First-principles data

When W3Pt2Ni in P4/mmm, No. 123 is calculated with HSE03, the elastic constant C33 is 511.5 GPa, the elastic constant C44 is 193.3 GPa, the Poisson's ratio (Hill average) is 0.283, the longitudinal speed of sound in a polycrystal is 5.239 km/s, the transverse speed of sound in a polycrystal is 2.882 km/s and the elastic Debye temperature is 392.8 K. When RbBeAs in P63/mmc (on the lattice of RbBeP) is calculated with r²SCAN, the elastic constant C33 is 97.69 GPa, the elastic constant C44 is 21.98 GPa, the Poisson's ratio (Hill average) is 0.240, the longitudinal speed of sound in a polycrystal is 5.056 km/s, the transverse speed of sound in a polycrystal is 2.958 km/s and the elastic Debye temperature is 346.2 K. When SrPdGe3 in I4mm, No. 107 is calculated with HSE, the elastic constant C33 is 116.3 GPa, the elastic constant C44 is 37.90 GPa, the Poisson's ratio (Hill average) is 0.342, the longitudinal speed of sound in a polycrystal is 4.170 km/s, the transverse speed of sound in a polycrystal is 2.043 km/s and the elastic Debye temperature is 249.1 K. Experimentally, it has a Debye temperature of 268 K (polycrystal, calorimetric, low-temperature heat capacity). When α-NbO2 in I41/a is calculated with HISS, the elastic constant C33 is 453.7 GPa, the elastic constant C44 is 102.4 GPa, the Poisson's ratio (Hill average) is 0.312, the longitudinal speed of sound in a polycrystal is 8.306 km/s, the transverse speed of sound in a polycrystal is 4.338 km/s and the elastic Debye temperature is 639.5 K. Experiment gives it a C33 of 388 GPa (low-temperature phase (distorted rutile), at low temperature), a C44 of 94 GPa (low-temperature phase (distorted rutile), single crystal, low temperature), a Poisson's ratio of 0.319 (tetragonal, 296 K, Hill average from single-crystal constants, ultrasonic pulse), a longitudinal speed of sound of 7.832 km/s (tetragonal, 296 K, Hill average from single-crystal constants, ultrasonic pulse), a transverse speed of sound of 4.069 km/s (tetragonal, 298 K, Hill average from single-crystal constants, ultrasonic pulse) and a Debye temperature of 597 K (from elastic constants, from low-temperature ultrasonic elastic constants). We ran GGA-PBEsol on LaIr2Zn2 in I4/mmm, No. 139 and found that its elastic constant C33 is 188.8 GPa, its elastic constant C44 is 4.04 GPa and its Poisson's ratio (Hill average) is 0.447. When ordered Sn0.2Si0.8 in I41/amd, No. 141 (on the lattice of GeSi4) is calculated with GGA-PBEsol, the elastic constant C33 is 157.1 GPa, the elastic constant C44 is 54.17 GPa, the Poisson's ratio (Hill average) is 0.330, the longitudinal speed of sound in a polycrystal is 6.873 km/s, the transverse speed of sound in a polycrystal is 3.463 km/s and the elastic Debye temperature is 422.3 K. We ran r²SCAN on RbTlZn2Sb2 in P-3m1, No. 164 and found that its elastic constant C33 is 33.57 GPa, its elastic constant C44 is 14.31 GPa, its Poisson's ratio (Hill average) is 0.239, its longitudinal speed of sound in a polycrystal is 3.116 km/s, its transverse speed of sound in a polycrystal is 1.825 km/s and its elastic Debye temperature is 191.1 K. We ran GGA-PBEsol on Ba2PdCu3Ga4 in P-4m2, No. 115 and found that its elastic constant C33 is 72.36 GPa, its elastic constant C44 is 13.30 GPa, its Poisson's ratio (Hill average) is 0.388, its longitudinal speed of sound in a polycrystal is 3.357 km/s, its transverse speed of sound in a polycrystal is 1.437 km/s and its elastic Debye temperature is 178.2 K. When ZrVCu2Ge4 in P4mm is calculated with r²SCAN, the elastic constant C33 is 200.5 GPa, the elastic constant C44 is 92.12 GPa, the Poisson's ratio (Hill average) is 0.242, the longitudinal speed of sound in a polycrystal is 5.656 km/s, the transverse speed of sound in a polycrystal is 3.301 km/s and the elastic Debye temperature is 439.9 K. When Zr2NiAs2 in P63/mmc, No. 194 is calculated with GGA-PBEsol, the elastic constant C33 is 176.4 GPa, the elastic constant C44 is 102.2 GPa, the Poisson's ratio (Hill average) is 0.284, the longitudinal speed of sound in a polycrystal is 5.770 km/s, the transverse speed of sound in a polycrystal is 3.169 km/s and the elastic Debye temperature is 408.6 K. When Sc3Pt2Ag in P4/mmm is calculated with r²SCAN, the elastic constant C33 is 165.0 GPa, the elastic constant C44 is 48.62 GPa, the Poisson's ratio (Hill average) is 0.340, the longitudinal speed of sound in a polycrystal is 4.342 km/s, the transverse speed of sound in a polycrystal is 2.138 km/s and the elastic Debye temperature is 270.1 K. When BiCsSe2 in R-3m is calculated with GGA-PBEsol, the elastic constant C33 is 63.34 GPa, the elastic constant C44 is 23.19 GPa, the Poisson's ratio (Hill average) is 0.268, the longitudinal speed of sound in a polycrystal is 3.101 km/s, the transverse speed of sound in a polycrystal is 1.746 km/s and the elastic Debye temperature is 180.3 K. We ran r²SCAN on RbBe4As3 in P4/mmm, No. 123 (on the lattice of CsBe4As3) and found that its elastic constant C33 is 62.75 GPa, its elastic constant C44 is 19.83 GPa, its Poisson's ratio (Hill average) is 0.205, its longitudinal speed of sound in a polycrystal is 4.553 km/s, its transverse speed of sound in a polycrystal is 2.774 km/s and its elastic Debye temperature is 342.3 K. When MgLu2S3 in P-3m1, No. 164 is calculated with GGA-PBEsol, the elastic constant C33 is 142.3 GPa, the elastic constant C44 is 70.27 GPa, the Poisson's ratio (Hill average) is 0.278, the longitudinal speed of sound in a polycrystal is 4.765 km/s, the transverse speed of sound in a polycrystal is 2.644 km/s and the elastic Debye temperature is 332.1 K. When In2AlAs3 in I4/mmm, No. 139 is calculated with GGA-PBEsol, the elastic constant C33 is 151.0 GPa, the elastic constant C44 is 14.49 GPa, the Poisson's ratio (Hill average) is 0.339, the longitudinal speed of sound in a polycrystal is 4.226 km/s, the transverse speed of sound in a polycrystal is 2.084 km/s and the elastic Debye temperature is 251.9 K. When zinc zirconate in R3c, No. 161 is calculated with GGA-PBEsol, the elastic constant C33 is 229.1 GPa, the elastic constant C44 is 68.66 GPa, the Poisson's ratio (Hill average) is 0.325, the longitudinal speed of sound in a polycrystal is 6.734 km/s, the transverse speed of sound in a polycrystal is 3.430 km/s and the elastic Debye temperature is 505.4 K. We ran r²SCAN on FrCrS2 in R-3m, No. 166 and found that its elastic constant C33 is 113.6 GPa, its elastic constant C44 is 31.65 GPa, its largest spin moment on one atom is 3.033 μB, its Poisson's ratio (Hill average) is 0.236, its longitudinal speed of sound in a polycrystal is 4.222 km/s and its transverse speed of sound in a polycrystal is 2.480 km/s. We ran GGA-PBEsol on HfScZn4 in P63mc and found that its elastic constant C33 is 200.5 GPa, its elastic constant C44 is 64.03 GPa, its Poisson's ratio (Hill average) is 0.252, its longitudinal speed of sound in a polycrystal is 4.800 km/s, its transverse speed of sound in a polycrystal is 2.764 km/s and its elastic Debye temperature is 363.2 K. When Co4Ga3Al in R-3m is calculated with r²SCAN, the elastic constant C33 is 384.8 GPa, the elastic constant C44 is 89.31 GPa, the Poisson's ratio (Hill average) is 0.284, the longitudinal speed of sound in a polycrystal is 6.285 km/s, the transverse speed of sound in a polycrystal is 3.452 km/s and the elastic Debye temperature is 508.6 K. When Ta5Cr4Mo in P4/mmm, No. 123 is calculated with r²SCAN, the elastic constant C33 is 367.3 GPa, the elastic constant C44 is 37.17 GPa, the Poisson's ratio (Hill average) is 0.385, the longitudinal speed of sound in a polycrystal is 4.810 km/s, the transverse speed of sound in a polycrystal is 2.080 km/s and the elastic Debye temperature is 283.3 K. When SrLaRu2Si2 in P4mm, No. 99 is calculated with GGA-PBEsol, the elastic constant C33 is 40.28 GPa, the elastic constant C44 is 26.97 GPa, the Poisson's ratio (Hill average) is 0.214, the longitudinal speed of sound in a polycrystal is 4.168 km/s, the transverse speed of sound in a polycrystal is 2.514 km/s and the elastic Debye temperature is 297.7 K. When CaAuBi in P4/nmm, No. 129 is calculated with GGA-PBEsol, the elastic constant C33 is 81.54 GPa, the elastic constant C44 is 6.69 GPa, the Poisson's ratio (Hill average) is 0.378, the longitudinal speed of sound in a polycrystal is 2.474 km/s, the transverse speed of sound in a polycrystal is 1.097 km/s and the elastic Debye temperature is 123.7 K. We ran HSE on La2PdNiSn2 in P-6m2 and found that its elastic constant C33 is 63.10 GPa, its elastic constant C44 is 40.39 GPa, its Poisson's ratio (Hill average) is 0.316, its longitudinal speed of sound in a polycrystal is 3.811 km/s, its transverse speed of sound in a polycrystal is 1.975 km/s and its elastic Debye temperature is 227.1 K. When Cu2AlGaO4 in R-3m, No. 166 is calculated with GAM, the elastic constant C33 is 433.1 GPa, the elastic constant C44 is 30.28 GPa, the Poisson's ratio (Hill average) is 0.310, the longitudinal speed of sound in a polycrystal is 6.524 km/s, the transverse speed of sound in a polycrystal is 3.426 km/s and the elastic Debye temperature is 510.2 K. When TaNbN in P4/nmm is calculated with GGA-PBEsol, the elastic constant C33 is 430.4 GPa, the elastic constant C44 is 95.60 GPa, the Poisson's ratio (Hill average) is 0.306, the longitudinal speed of sound in a polycrystal is 5.953 km/s, the transverse speed of sound in a polycrystal is 3.147 km/s and the elastic Debye temperature is 447.1 K. When Sc4AgNi2Cd in R-3m, No. 166 (on the lattice of Sc4AgNi2Zn) is calculated with r²SCAN, the elastic constant C33 is 170.9 GPa, the elastic constant C44 is 33.83 GPa, the Poisson's ratio (Hill average) is 0.362, the longitudinal speed of sound in a polycrystal is 5.173 km/s, the transverse speed of sound in a polycrystal is 2.402 km/s and the elastic Debye temperature is 310.9 K. When Ni3CuAl2 in P3m1 is calculated with r²SCAN, the elastic constant C33 is 337.2 GPa, the elastic constant C44 is 62.25 GPa, the Poisson's ratio (Hill average) is 0.334, the longitudinal speed of sound in a polycrystal is 5.976 km/s, the transverse speed of sound in a polycrystal is 2.983 km/s and the elastic Debye temperature is 437.6 K. When Cr3N2 in R-3c, No. 167 is calculated with GGA-PBEsol, the elastic constant C33 is 530.6 GPa, the elastic constant C44 is 159.4 GPa, the Poisson's ratio (Hill average) is 0.297, the longitudinal speed of sound in a polycrystal is 8.823 km/s, the transverse speed of sound in a polycrystal is 4.738 km/s and the elastic Debye temperature is 762.3 K. We ran r²SCAN on Ti3Pd5 in P4/mmm, No. 123 and found that its elastic constant C33 is 271.6 GPa, its elastic constant C44 is 62.33 GPa and its Poisson's ratio (Hill average) is 0.376. We ran GGA-PBEsol on Ti2RuNi2Al5 in P4/mmm, No. 123 and found that its elastic constant C33 is 170.7 GPa, its elastic constant C44 is 120.0 GPa, its Poisson's ratio (Hill average) is 0.280, its longitudinal speed of sound in a polycrystal is 6.743 km/s, its transverse speed of sound in a polycrystal is 3.730 km/s and its elastic Debye temperature is 516.8 K. When Ca4Se3 in R-3m, No. 166 is calculated with GGA-PBEsol, the elastic constant C33 is 74.81 GPa, the elastic constant C44 is 21.61 GPa, the Poisson's ratio (Hill average) is 0.255, the longitudinal speed of sound in a polycrystal is 4.608 km/s, the transverse speed of sound in a polycrystal is 2.643 km/s and the elastic Debye temperature is 288.0 K. When LaAgAuGa2 in P4/nmm, No. 129 is calculated with rVV10, the elastic constant C33 is 89.19 GPa, the elastic constant C44 is 30.12 GPa, the Poisson's ratio (Hill average) is 0.373, the longitudinal speed of sound in a polycrystal is 3.435 km/s, the transverse speed of sound in a polycrystal is 1.543 km/s and the elastic Debye temperature is 184.9 K.